{"formula": "DyCu₂Ga₃", "sg": "P6/mmm", "xc": "r²SCAN", "volume [Å³ per atom]": 16.1}
{"formula": "Ba₂GeSb₄S₁₀", "sg": "P4₂/mbc", "xc": "r2SCAN+rVV10", "formation energy [eV per atom]": -0.92}
{"formula": "Cs₃AgAu₃", "sg": "Cmcm", "xc": "r2SCAN+rVV10", "volume [Å³ per atom]": 33.1}
{"formula": "Zn₂PtO₄", "sg": "Imma", "xc": "r²SCAN", "volume [Å³ per atom]": 11.2}
{"formula": "BaCaCd₂Sn₂P₄", "sg": "R3m", "xc": "r²SCAN", "volume [Å³ per atom]": 25.2}
{"formula": "NaScTi15O32", "sg": "Pmm2", "xc": "B3LYP", "theoretical least direct gap [eV]": 4.86, "density [g/cm³]": 2.94, "energy above competing phases [meV/atom]": 76}
{"formula": "SrNi₂Ge", "sg": "P6₃/mmc", "xc": "r²SCAN", "root-mean-square Fermi velocity [10⁵ m/s]": 6.07, "ratio of the middle to the lowest plasma frequency": 4.1}
{"formula": "AuGe₅Te₄", "sg": "R3̄m", "xc": "r²SCAN", "density [g/cm³]": 7.20, "energy above competing phases [meV/atom]": 123, "cohesive energy [eV/atom]": 3.13, "states at Fermi level [per eV per atom]": 0.33}
{"formula": "Ta2ReMn", "sg": "Fm-3m", "xc": "r2SCAN, with independent particles", "film's extinction coefficient k at 365 nm": 3.48, "film's refractive index n at 365 nm": 3.40}
{"formula": "CuAsTeSe", "sg": "Pnma", "xc": "r2SCAN+rVV10", "volume [Å³ per atom]": 24.3}
{"formula": "rocksalt scandium arsenide", "sg": "Fm3̄m", "xc": "revTPSS", "volume [Å³ per atom]": 20.2, "experimental value": "volume = 20.39 Å³/atom (diffraction)"}
{"formula": "yttrium tetraboride(211)", "sg": "P4/mbm", "xc": "r²SCAN", "surface energy [J/m²]": 2.17}